Simulation summary

SOGGA predicts that PtFe8 [I4/mmm] (ferromagnetic configuration) has a net magnetic moment μ of 2.36 Bohr magnetons per atom.

HSE06 predicts that MnTe2 [R-3m] has a net magnetic moment μ of 1.05 Bohr magnetons per atom.

r2SCAN+rVV10 gives Ni4P2O9 [Pnma] a net magnetic moment μ of 0.53 Bohr magnetons per atom.

LDA gives Ni3MnFe [Cmcm] a net magnetic moment μ of 1.63 Bohr magnetons per atom.

MS-B86bl predicts that CoUAs2 [P4/nmm] has a net magnetic moment μ of 0.29 Bohr magnetons per atom. In the lab, it shows a saturation moment per atom of 0.45 μB.

r2SCAN gives Sn2Fe2Y [I4/mmm] (using the YPd2Sn2 cell parameters) a net magnetic moment μ of 1.10 Bohr magnetons per atom.

PBEsol gives Fe7Co2 [P-3m1] (+0.5% biaxial strain in the (0001) plane) a net magnetic moment μ of 2.29 Bohr magnetons per atom.

HSE06 predicts that FeBaSbO6 [P312] (using the BaRuSbO6 cell parameters) has a net magnetic moment μ of 0.33 Bohr magnetons per atom.

HSE06 predicts that Ni4Pt [I4/mmm] (ferromagnetic configuration) (remark: doubtful: the cell isn't fully relaxed) has a net magnetic moment μ of 0.76 Bohr magnetons per atom.

rev-vdW-DF2+U predicts that C14H10Cl4FeO2S7 [P-1] has a net magnetic moment μ of 0.13 Bohr magnetons per atom.

PBEsol predicts that MnLu6As2 [P-62m] has a net magnetic moment μ of 0.00 Bohr magnetons per atom.

HLE17 predicts that Mn6Cd4TeS3Se6 [Pm] (ferromagnetic (010) planes stacked antiferromagnetically) has a net magnetic moment μ of 0.00 Bohr magnetons per atom.

PBEsol predicts that CrS [P63/mmc] (remark: not the ground state) has a net magnetic moment μ of 1.19 Bohr magnetons per atom.

r2SCAN predicts that Ti2TaMoCo12 [Fmm2] (at 2.5 GPa) (remark: doubtful) has a net magnetic moment μ of 0.72 Bohr magnetons per atom.

r2SCAN predicts that UNi6Ge6 [P6/mmm] has a net magnetic moment μ of 0.23 Bohr magnetons per atom.

TASK gives Bi2GdO4Cl [P4/mmm] a net magnetic moment μ of 0.88 Bohr magnetons per atom.

SCAN predicts that TiCoCl6 [R-3] (using the MnTiCl6 cell parameters) has a net magnetic moment μ of 0.38 Bohr magnetons per atom.

r2SCAN gives Co6Pd [C2/m] a net magnetic moment μ of 1.64 Bohr magnetons per atom.

PBEsol predicts that MnCs2F2I4 [I4/mmm] has a net magnetic moment μ of 0.35 Bohr magnetons per atom.

r2SCAN predicts that RhIrMnV [Pmmm] (under biaxial strain of +3% in the (001) plane) (remark: doubtful) has a net magnetic moment μ of 0.53 Bohr magnetons per atom.

HSE06 gives U3O8 [Cmmm] (under biaxial strain of +0.75% in the (010) plane) a net magnetic moment μ of 0.18 Bohr magnetons per atom.

rSCAN gives NiNa3O2 [P4_2/mnm] a net magnetic moment μ of 0.17 Bohr magnetons per atom.

WC predicts that Co3Ga [Pm-3m] (+1% biaxial strain in the (001) plane) has a net magnetic moment μ of 0.98 Bohr magnetons per atom.

r2SCAN+rVV10 gives TiNb2WSe8 [Pmm2] (remark: doubtful) a net magnetic moment μ of 0.13 Bohr magnetons per atom.

HSE06 predicts that Sn3Gd [P4/mmm] (-1% uniaxial strain parallel to [110]) has a net magnetic moment μ of 0.00 Bohr magnetons per atom.

WC gives RbCrTeO6 [P312] (at 5 GPa) a net magnetic moment μ of 0.11 Bohr magnetons per atom.

PBEsol gives TaNb2Co8Al [R3m] (+1% uniaxial strain along [0001], other dimensions held) (remark: doubtful) a net magnetic moment μ of 0.03 Bohr magnetons per atom.

N12 predicts that Ga8CuMnRh6 [I4/mmm] has a net magnetic moment μ of 0.12 Bohr magnetons per atom.

HSE06 predicts that Pd4Fe3 [C2/m] has a net magnetic moment μ of 1.56 Bohr magnetons per atom.

HSE06 predicts that Fe2Mn2Sc4Si3Ge [Pm] (under biaxial strain of +3% in the (010) plane) has a net magnetic moment μ of 1.08 Bohr magnetons per atom.

PBEsol predicts that Ag2Mn2AsS6 [C2] (remark: doubtful: the cells may differ in a second way, such as a distortion that only some of them made, so their differences needn't come from the stated change) has a net magnetic moment μ of 0.49 Bohr magnetons per atom.

r2SCAN gives Pd4Co2Fe3Mn [Pmm2] a net magnetic moment μ of 1.85 Bohr magnetons per atom.